SrAgSCl (space group P4/nmm), [001] axis strained uniaxially by +2.4% | r²SCAN+D3(BJ)-ATM | calculated band-gap energy 1.7 eV
Zn2GeSeS3 (space group Cm) | PET-MAD-S 1.6+D3(BJ) (machine-learned potential) | V/N 22 A^3/atom
RaMg2TeS2 (space group Immm), on the lattice of RaMg2SeS2 | DFT-PBEsol (remark: doubtful) | average electronic part of the relative permittivity 6.223 | polarization-averaged long-wavelength refractive index 2.494
IrGe2 (space group Fm-3m) | WC (remark: doubtful) | avg. Fermi velocity v_F 7.297 10⁵ m/s
Ca3InN (space group Pm-3m) | DFT (r2SCAN) | V/N 24 A^3/atom
Li2AuI (space group Fm-3m) | DFT (r2SCAN) | electron band mass 0.18 m0
ordered TaGe0.25Si1.75 (space group P4mm) | DFT-PBEsol | softest optical mode frequency at q = 0 (negative if unstable) 120.3 cm-1 | e-ph resistivity at room temperature (I ∥ ab) 9.362 μΩ·cm | phonon-induced electrical resistivity in the c direction at room temperature 12.55 μΩ·cm | EPC constant λ 0.278 | electronic mean free path at room temperature 13.41 nm
Ca2O5I (space group C2) | hybrid DFT (HSE06) | calculated band-gap energy 0.0 eV
Ca4SnGeP4 (space group Cm) | PBEsol+SOC (remark: doubtful: it includes the strain energy of another functional's geometry) | formation enthalpy -0.8 eV atom⁻¹
TaW3CN3 (space group P3m1) | optB86b-vdW (remark: doubtful: it includes the strain energy of another functional's geometry) | formation enthalpy -0.2 eV atom⁻¹
ordered Hf0.5Ti0.5Al (space group P4/mmm), shear strain of +4.5% between the [001] and [110] directions | hybrid DFT (HSE06) | calculated band-gap energy 0.0 eV
Y4ZrScZn6 (space group C2/m) | DFT-PBEsol (remark: without LO-TO splitting) | highest phonon wavenumber at q = 0 (without LO–TO splitting) 191 cm-1
Ta3NbSb4O4 (space group P1) | optPBE-vdW | formation enthalpy -1.2 eV atom⁻¹
CaMnF6 (space group R-3), [0001] axis strained uniaxially by -1.5% | DFT-PBEsol | magnetic moment per atom 0.4 μB/atom
TaPd2 (space group Cmcm), (001) biaxial strain, ε = -0.8% | MACE-MPA-0 (machine-learned potential) | V/N 16 A^3/atom; vs experiment: unstrained TaPd2 (Immm): volume = 15.36 Å³/atom (diffraction)
Sc3S2 (space group R-3m), [0001] axis strained uniaxially by -1.2% | DFT (LDA) | DOS near E_F (about ±0.2 eV) 0.944 states/eV per atom | strain-induced change in total energy 0.998 meV/atom | uniaxial tensile stress (negative in compression) -1.369 GPa
MoAsP (space group Pmn21) | HSE12s | enthalpy of mixing ΔH_mix from the P-6m2 end members MoAs2 and MoP2 10.02 meV/atom
Ta4W (space group R-3m) | rev-vdW-DF2 | calculated band-gap energy 0.0 eV
rock-salt zinc oxide | AM05 | V/N 10 A^3/atom; vs experiment: ZnO (P63mc): volume = 11.80 Å³/atom (diffraction)
V2MoO8 (space group Cmm2), -2% uniaxial strain along [001] | hybrid DFT (HSE06) (remark: doubtful: it relaxed to a cell whose proportions differ from the given one's by over 8%) | calculated smallest valence-to-conduction band gap at the same k-point 3.054 eV | strain-induced change in total energy 0.138 meV/atom | uniaxial tensile stress (negative in compression) -0.201 GPa
MnFe2Ni3 (space group P2/m) | PET-OMat-S (machine-learned potential) | V/N 11 A^3/atom
zirconium disulfide (space group P63mc), [11-20] axis strained uniaxially by +1% | rVV10 | V/N 23 A^3/atom
AlB4N3P2 (space group Cm) | DFT-PBEsol | length of lattice vector a 10.31 Å | b-axis lattice constant 2.734 Å | unit cell dimension c 7.511 Å | mass density 3.323 g cm⁻³ | average nearest-neighbour interatomic distance 1.663 Å | conventional-cell β 124.7 °
D022 niobium trialuminide, (110) biaxial strain, ε = -2.4% | DFT (r2SCAN) | DOS near E_F (about ±0.2 eV) 0.140 states/eV per atom | strain-induced change in total energy 21.17 meV/atom | average in-plane stress (σ_xx + σ_yy)/2 (tensile > 0) -9.433 GPa
FeSi-type PdAl | DFT-PBEsol | EPC constant λ 0.195 | electronic mean free path at room temperature 15.24 nm
HfTiRuPtSb2 (space group Cc), +2.4% uniaxial strain along [010] | DFT (r2SCAN) | length of lattice vector a 8.770 Å | b-axis lattice constant 9.034 Å | unit cell dimension c 7.559 Å | mass density 10.41 g cm⁻³ | average nearest-neighbour interatomic distance 2.653 Å | minimum first-shell coordination distance d_min of Ti 2.612 Å
InGa3P3Sb (space group P3m1) | DFT-PBEsol (remark: without LO-TO splitting) | highest phonon wavenumber at q = 0 (without LO–TO splitting) 362 cm-1
ZnAlAsS (space group R3m), +2% biaxial strain in the (10-10) plane | DFT-PBEsol | V/N 22 A^3/atom
barium tungstate (space group I41/amd) | DFT (r2SCAN) | V/N 19 A^3/atom
Zr2AgCd (space group P4/mmm) | DFT-PBEsol | calculated band-gap energy 0.0 eV
Ag2SiSe3 (space group Cmc21) | DFT (LDA) (remark: doubtful: it includes the strain energy of another functional's geometry) | formation enthalpy -0.2 eV atom⁻¹
Sn3PtS4Se2Te2 (space group Cm) | r²SCAN+D3(BJ) | formation enthalpy -0.4 eV atom⁻¹